Calculated properties

compound & symmetry & system & lab value & functional & remark & V/N [Å3/atom] \\
\hline
Ge₂Si₅C₅ & Cm, No. 8 & under 12 GPa & - & PBE & doubtful: the cells may differ in a second way, such as a distortion that only some of them made, so their differences needn't come from the stated change & 12.2 \\
MgAl & R3̄m, No. 166 & - & - & LDA & - & 18.5 \\
ZnCdGa4O8 & F-43m & at 10 GPa & - & CHGNet 0.3.0 (machine-learned potential) & - & 10.8 \\
zinc-blende InP & F-43m & +2% biaxial strain in the (001) plane & unstrained InP (F-43m): volume = 25.27 Å³/atom (diffraction) & Vashishta (force field) & - & 25.7 \\
CdSnO₂ & P4mm, No. 99 & under 2 GPa & - & r²SCAN+D3(BJ) & - & 15.8 \\
phenacite-type germanium nitride & - & -1.5% [11̄00] uniaxial strain & - & PET-OMat-S+D3(BJ) (machine-learned potential) & - & 12.4 \\
InGaAlN₃ & P3m1, No. 156 & - & - & PET-MAD-S 1.6+D3(BJ) (machine-learned potential) & - & 12.3 \\
GaI3O9 & P63 & - & volume = 14.56 Å³/atom (290 K, diffraction) & r²SCAN & - & 14.7 \\
GdSeO₃Cl & Pnma, No. 62 & - & - & PBE+U & - & 20.0 \\
Li2Pd3Ni3 & Pbam & - & - & PBE & - & 12.7 \\
VSnS₄ & P3m1, No. 156 & treated as non-magnetic & - & PBE+D3(BJ) & - & 19.6 \\
InGaN2 & P-4m2 & - & - & LDA & - & 13.1 \\
manganese arsenide & P6₃/mmc, No. 194 & - & MnAs (Pnma): volume = 16.73 Å³/atom (diffraction) & MACE-MPA-0 (machine-learned potential) & - & 16.5 \\
FeCo₃B₄ & Cm, No. 8 & - & - & MACE-MPA-0 (machine-learned potential) & - & 7.8 \\
2H-aluminum nitride & - & - & volume = 10.43 Å³/atom (diffraction) & r²SCAN+rVV10 & - & 10.4 \\
Co₂NiSi₆ & I4/mmm, No. 139 & - & - & PET-OMAD-S (machine-learned potential) & - & 12.6 \\
Ba3Ag2 & R-3 & -2% uniaxial strain along [11-20] & - & MACE-MPA-0 (machine-learned potential) & - & 41.2 \\
KTlIn₂C₂ & P6̄m2, No. 187 & - & - & PBE & - & 22.4 \\
SiO2 & I-4 & - & SiO2 (P3221): volume = 12.58 Å³/atom (298 K, diffraction) & MACE-MPA-0 (machine-learned potential) & doubtful & 16.6 \\
ordered Hf₀.₆Zr₀.₂Ti₀.₂N & Imm2, No. 44 & biaxial ε_∥ = -0.75%, (001) plane & - & SevenNet-l3i5 (machine-learned potential) & - & 11.4 \\
ordered Mg₀.₅Hg₀.₅Cl₂ & P4̄m2, No. 115 & under 2 GPa & - & PBEsol+D3(BJ) & - & 21.8 \\
GeSi₁₁ & P3m1, No. 156 & - & - & r²SCAN+SOC & - & 20.4 \\
Sn₂Ge₅S₇ & C2/m, No. 12 & - & - & WC & - & 21.0 \\
ordered Si₃.₅Ge₀.₅C₃ & Imm2, No. 44 & - & - & PBE & - & 11.6 \\
MnCoFe₆ & Pmm2, No. 25 & - & - & CHGNet 0.3.0 (machine-learned potential) & - & 10.4 \\
eta-Hf₃N₂ & R3̄m, No. 166 & - & - & MACE-MPA-0 (machine-learned potential) & - & 13.9 \\
cubic zirconia & Fm3̄m, No. 225 & under 2 GPa & ZrO2 (Fm-3m) at ambient pressure: volume = 11.34 Å³/atom (diffraction) & PBEsol & - & 10.8 \\
Au₂P₃ & C2/m, No. 12 & - & volume = 18.77 Å³/atom (diffraction) & PBEsol & - & 18.8 \\
RuFeIn2 & P4/mmm & at 6 GPa & - & PBE & - & 15.9 \\
HfSeTe & P2/m, No. 10 & -2.4% [100] uniaxial strain & - & PBE+D3(BJ) & - & 26.1 \\
CSi₃ & R3m, No. 160 & - & - & GFN1-xTB (tight binding) & - & 16.2 \\
ordered Sb₀.₅PAs₀.₅Ga & Imm2, No. 44 & - & - & revPBE & - & 26.2 \\